Simulation summary

| Formula | Space group | Case | Method | Remark | Result | experiment |
|---|---|---|---|---|---|---|
| SSb2SeTe | R3m | - | PBE+D2 | doubtful: it includes the strain energy of another functional's geometry | heat of formation -0.22 eV/atom | - |
| Ru11Rh | Amm2 | neutral H interstitial, 36-atom cell | PBEsol | - | DOS near E_F (about ±0.4 eV) 0.780 states/eV per atom | - |
| Si5Ge3 | Cm | - | r²SCAN | - | crystal density 3.401 g/cm3; mean nearest-neighbor separation 2.363 Å; lattice parameter a 14.06 Å; b 3.903 Å; c-axis length 6.428 Å; cell angle beta (conventional cell) 97.08 degrees | - |
| SbScSe2Te | R3m | Br substituting for Te, 1 in 7 | PBE+D3(BJ) | - | lattice parameter a 3.969 Å; c-axis length 28.69 Å; avg. dopant–NN distance (3 neighbors) 2.761 Å; change in cell volume per atom -0.490 % | - |
| ordered Ga0.5Al0.5P0.75As0.25 | R3m | (11-20) slab, slab thickness = 9.8 Å | LDA | doubtful: it includes the strain energy of another functional's geometry | surface energy γ 0.98 J m-2 | - |
| BiS6Sb7Se6 | - | sheet | LDA | doubtful: it includes the strain energy of another functional's geometry | alloy formation energy referenced to the corresponding Bi4S3Se3 and Sb4S3Se3 sheets -2.508 meV atom⁻¹ | - |
| SnSeTe | P3m1 | (11-20) surface, 10.3 Å film | PBE | doubtful: it includes the strain energy of another functional's geometry | surface energy γ 0.21 J m-2 | - |
| TaN | P-62m | (10-10) surface, 10.5 Å film | PBEsol | - | surface energy γ 3.71 J m-2 | - |
| Al4Sb3As | P-43m | - | PBEsol | - | G_VRH 30.86 GPa; VRH-averaged elastic modulus E 78.55 GPa; C11 86.16 GPa; C12 43.29 GPa; C44 39.41 GPa; empirical-model Hv 4.660 GPa | - |
| MoSi4Ti | F222 | - | r²SCAN | - | DOS near E_F (about ±0.4 eV) 0.335 states/eV per atom | - |
| ordered ZrGe0.5Si0.5O4 | I-4 | neutral O vacancy (next to 1 Si), supercell of 24 atoms | PBEsol | - | average outward movement of the atoms coordinating the defect site -0.206 Å; maximum change in position of a host atom 0.208 Å | - |
| ordered In0.5Ga0.5Se | Cm | sheet, 1 ML | PBE+D3(BJ) | - | energy of cleavage 0.30 J m-2 | - |
| Ca2CdC3N6 | C2/m | - | PBEsol | - | mean interatomic distance between calcium and its 6 nearest neighbouring atoms 2.433 Å; mean interatomic distance between cadmium and its 6 nearest neighbouring atoms 2.385 Å | - |
| ordered Ga0.25Al0.75N | P-43m | neutral Al vacancy, supercell of 32 atoms | HSE06 | - | theoretical widest gap in the density of states around E_F 2.324 eV; theoretical E_LUMO − E_HOMO 1.177 eV; M_tot per cell 3 μ_B; largest local spin magnetic moment μ_spin 0.475 μ_B | Ga0.25Al0.75N (alloy, P63mc): band gap = 5.2 eV (film, doped, 295 K, photoluminescence) |
| InAl2P2As | Imm2 | (100) surface, 8.0 Å film | MACE-MPA-0+D3(BJ) (machine-learned potential) | - | surface energy γ 0.88 J m-2 | - |
| As6BGa5 | Pmm2 | neutral Ga vacancy (site 3 of 3), 24 atoms per supercell, pure elements as reference | PET-MAD-S 1.6 (machine-learned potential) | - | ΔE_f 3.39 eV | - |
| AsIn3NP | P3m1 | (11-20) slab, slab thickness = 4.0 Å | r²SCAN+rVV10 | - | VBM depth below vacuum 5.62 eV | - |
| ordered PdTe0.5Se1.5 | P2_1 | - | PBE | doubtful | mean electronic dielectric constant ε_∞ 14.30; polarization-averaged long-wavelength refractive index 3.782 | - |
| NbS2Te2W | P-6m2 | neutral W vacancy, supercell of 24 atoms | rev-vdW-DF2 | - | DOS near E_F (about ±0.4 eV) 0.575 states/eV per atom | - |
| ordered In0.75Ga0.25Te | P-1 | - | PET-OMat-S (machine-learned potential) | without LO-TO splitting | maximum zone-center phonon frequency (no LO-TO splitting) 116 cm^-1 | - |
| BaPb3 | R-3m | (0001) slab, slab thickness = 22.9 Å | PBEsol | - | surface energy γ 0.45 J m-2 | - |
| ordered AlP0.5As0.5 | R3m | - | MACE-MPA-0 (machine-learned potential) | without LO-TO splitting | maximum zone-center phonon frequency (no LO-TO splitting) 396 cm^-1 | - |
| scandium(III) oxide | P-3m1 | (0001) slab, slab thickness = 5.5 Å | PET-MAD-S 1.6+D3(BJ) (machine-learned potential) | - | surface energy γ 0.88 J m-2 | - |
| LaSbTe | P4/nmm | neutral La vacancy, 24 atoms per supercell, pure elements as reference | PET-OMat-S (machine-learned potential) | - | ΔE_f 5.53 eV | - |
| O6Sr2TiV | P4/mmm | - | PBE | - | theoretical VBM–CBM gap 0.00 eV | - |
| S4SnTi | - | (110) film, ~8 Å thick, indexed on the ordered crystal's axes, outermost S replaced by Se | r²SCAN | - | EA 5.48 eV | - |
| TaNbP2 | Pc | (010) surface, 14.1 Å film | HSE06 | doubtful: the step to a band edge, which was taken from another method's bands, may not hold here | theoretical smallest direct gap 0.389 eV | - |
| AlCoNiTi | P4mm | - | MACE-MPA-0 (machine-learned potential) | - | lowest zone-centre optic mode frequency (negative when imaginary) 165.2 cm^-1 | - |
| Al7As6Ga2P3 | Cm | - | PBEsol | - | hole conductivity effective mass (directional harmonic mean) 0.235 mₑ; Ga3PAs2–Al3PAs2 mixing energy (P3m1 endmembers as reference) 4.512 meV atom⁻¹ | - |
| HfNbO4 | P21/c | (001) surface, 8.0 Å film | PBE | - | surface energy γ 1.27 J m-2 | - |
| ordered Ta0.75Nb0.25As0.75P0.25 | C2 | - | PBE | - | lattice parameter a 4.861 Å; b 11.66 Å; c-axis length 4.857 Å | - |
| Al4B2P5N | P1 | - | PBEsol+D3 | doubtful: it includes the strain energy of another functional's geometry | heat of formation -0.54 eV/atom | - |